Crystal & Symmetry & Case & expt. & Functional & Remark & Calculated energy gap [eV] \\
\hline
BiSbTe3 & R3m & - & - & PBE+D3(BJ) & doubtful: the gap is so narrow that the bands may be crossed or inverted & 0.06 \\
BrGe₂N & - & sheet & - & DFT-PBEsol & - & 1.05 \\
carbon (C) & #227 & (111) surface, H-terminated 18.6 Å slab & bulk C (diamond, Fd-3m): band gap 5.5 eV (298 K) & PBE+D4 & doubtful & 4.55 \\
SnF2 & P41212 & (001) surface, 15.0 Å film & - & PBE0@PBE & - & 4.69 \\
Ge4BiSb3Te10 & Pm & - & - & HSE06@PBE & doubtful: the k-points may have missed a band edge, or a crossing of bands & 0.68 \\
strontium chloride (SrCl₂) & #58 & (010) surface, film 16.6 angstroms in thickness & bulk SrCl2 (Fm-3m): band gap 7.5 eV & DFT-PBEsol & - & 5.01 \\
GST124 (GeSb₂Te₄) & #160 & sheet, 2L & - & optB88-vdW & doubtful: the gap is so narrow that the bands may be crossed or inverted & 0.02 \\
Al₂GaP₃ & - & (010) film, slab thickness ca. 12 Å, Miller indices {110} in the underlying cubic lattice, Sb substitution at the outermost P positions & - & DFT-PBEsol & doubtful: the gap is so narrow that the bands may be crossed or inverted & 0.03 \\
R-Nb2O5 & C2/m & (110) surface, 3.7 Å film & Nb2O5 (phase not stated): band gap 3.4 eV (n-type) & HSE06@PBE & - & 4.54 \\
zinc-blende gallium(III) nitride & - & - & band gap 3.23 eV (zincblende, direct, modulated photoreflectance) & HSEsol & - & 2.70 \\
titania (TiO₂) & #62 & (010) surface, film 3.8 angstroms in thickness & bulk TiO2 (phase not stated): band gap 3.0 eV (bulk) & PBE+U & - & 3.75 \\
TaNbVC2N & Pm & - & - & SCAN & - & 0.00 \\
Al4Ga2TeSe5 & - & sheet & - & DFT-PBE & - & 2.04 \\
tantalum(V) oxide (Ta₂O₅) & #8 & - & Ta2O5 (phase not stated): band gap 3.9 eV & HSE06@PBE & - & 5.02 \\
ordered AlAs₀.₇₅Sb₀.₂₅(010) surface & #8 & film 10.4 angstroms in thickness & - & DFT-PBE & - & 0.70 \\
CdPbTe₂ & #166 & - & - & DFT-r2SCAN & - & 0.00 \\
argutite (germanium oxide) & - & - & band gap 4.68 eV (rutile) & HSE06@PBE & - & 3.41 \\
O₄TiV(010) surface & #65 & film 13.2 angstroms in thickness & - & DFT-r2SCAN & - & 0.00 \\
fcc tin(110) surface & - & film 3.4 angstroms in thickness & bulk Sn (α): band gap 0.0 eV (0 K, direct) & DFT-PBE & - & 0.00 \\
ordered Hf₀.₅Zr₀.₅RuSb(112̄0) surface & #160 & film 8.8 angstroms in thickness & - & DFT-PBEsol & - & 0.00 \\
ordered Mg₇Si₀.₅Ge₀.₅N₆ & #23 & - & - & PBE0@PBE & - & 3.22 \\
wurtzite aluminum arsenide & #186 & - & AlAs (F-43m): band gap 2.16 eV & GLLB-SC & - & 2.98 \\
ZnGeCl6 & C2 & sheet, 1 layer & - & HSE06@PBE & - & 4.05 \\
lead dibromide (PbBr₂) & #64 & sheet, 1L & bulk PbBr2 (Pnma): optical gap 3.97 eV (8 K, polarized reflectance) & DFT-PBE & - & 2.81 \\
CCaFKO₃(112̄0) surface & #187 & film 10.3 angstroms in thickness & - & DFT (LDA) & - & 3.89 \\
ordered GaSe₀.₅S₀.₅ & #156 & - & - & HSE06@PBE & - & 1.88 \\
2H-niobium disulphide & - & - & band gap 0 eV (a metal, no gap) & PBE+D2 & - & 0.00 \\
rock-salt thallous iodide(001) surface & - & film 3.6 angstroms in thickness & bulk TlI (Cmcm): band gap 2.8 eV & DFT-HSE06 & - & 3.52 \\
Ni2P & P-62m & (10-10) surface, 15.1 Å film & bulk Ni2P (P-62m): band gap 0 eV (metallic, no gap) & DFT (LDA) & - & 0.00 \\
NaCl-type erbium phosphide & - & - & - & DFT-r2SCAN & not the ground state & 0.00 \\
ScCu2InO4 & C2/m & - & - & DFT (LDA) & - & 1.27 \\
chalcopyrite zinc tin arsenide(110) surface & - & film 10.3 angstroms in thickness & bulk ZnSnAs2 (I-42d): band gap 0.75 eV & DFT-HSE06 & - & 0.92 \\